Calculated properties

[HSE] tetragonal AlCu2BS4 in P-42m: volume = 16.4 Å³ per atom
[r2SCAN+U] trigonal RhSc3FeAg3O9 in P3m1: calculated direct gap E_g^dir = 1.13 eV
[r²SCAN] hexagonal SnGaBa in P63/mmc: modulus of rigidity = 28 GPa, Young modulus = 68 GPa
[HSE] monoclinic Ta2LuLaO8 in C2: calculated E_g = 5.67 eV
[HSE] trigonal AlMn2RbO6 in P-31m: calculated direct gap E_g^dir = 4.23 eV
[HSE] monoclinic LuK2RbBr6 in Pc: calculated E_g = 5.89 eV
[GGA-PBE] monoclinic UBaRbTe3 in C2/m: largest local moment = 2.78 μB, μ_0M_s = 0.00 T, energy of the lowest non-ferromagnetic order relative to the ferromagnetic state = -5 meV per magnetic atom
[HSE] defect chalcopyrite Al2CdS4 in I-4: calculated direct gap E_g^dir = 3.95 eV, mass density = 3.03 g cm⁻³ [experiment: optical gap 3.94 eV (assuming a direct transition, at 85 K, from optical transmittance and reflectance, on a single crystal), density 3.06 g/cm³ (thiogallate)]
[r²SCAN] (001)-oriented C11b MoSi2 surface: vacuum work function = 4.58 eV [experiment: MoSi2 (I4/mmm): work function 4.73 eV]
[r2SCAN+U] orthorhombic Pt2PdNiO6 in Cmmm: enthalpy of formation = -0.84 eV atom⁻¹
[r²SCAN] NaCN phase III: mass density = 1.72 g cm⁻³, energy relative to competing phases = 191 meV/atom, cohesive energy = 4.79 eV atom⁻¹ [experiment: NaCN (Fm-3m): density 1.6 g/cm³ (298 K)]
[r²SCAN] orthorhombic NiCe2N3 in Immm: net spin moment = 0.00 μB/atom
[HSE] La2GeI2 in P-3m1: calculated E_g = 0.65 eV
[LDA against the same mixture] ZrNH in F-43m, compare: mixture: ΔE_LDA vs. competing-phase mixture = 49 meV/atom
[r2SCAN+rVV10] FeV2Se4 in I41md: energy relative to competing phases = 57 meV/atom
[a study of an altermagnet's splitting in HSE06 (with r2SCAN+U's k-mesh correction)] tetragonal Pd2CoF6 in P42/mnm: mean altermagnetic spin-splitting energy calculated with the HSE06 hybrid functional = 0.043 eV
[r2SCAN+rVV10] Cu3MoI3Cl3 in R-3: net spin moment = 0.00 μB/atom
[HSE] monoclinic TlKF4 in P21/m: calculated E_g = 3.99 eV
[HSE] tetragonal SnSrLi2S4 in I-42m: calculated direct gap E_g^dir = 3.65 eV [experiment: band gap 3.1 eV (tetragonal)]
[DD-RSH-CAM] orthorhombic LiBH4 in Ama2: calculated smallest vertical gap relative to the band gap E_g, both from DD-RSH-CAM = 0.86 eV
[DD-r2SCANH] monoclinic Al2CaSiO6 in Cc: DD-r2SCANH minimum direct gap minus fundamental gap = 0.08 eV
[r²SCAN] Li2PdS2 in Cmc21: enthalpy of formation = -1.01 eV atom⁻¹
[HSE] chalcopyrite MgGeP2: calculated direct gap E_g^dir = 2.07 eV [experiment: MgGeP2 (sphalerite, F-43m): band gap 2.0 eV]
[r2SCAN+rVV10] hexagonal PdAs in P63/mmc: enthalpy of formation = -0.30 eV atom⁻¹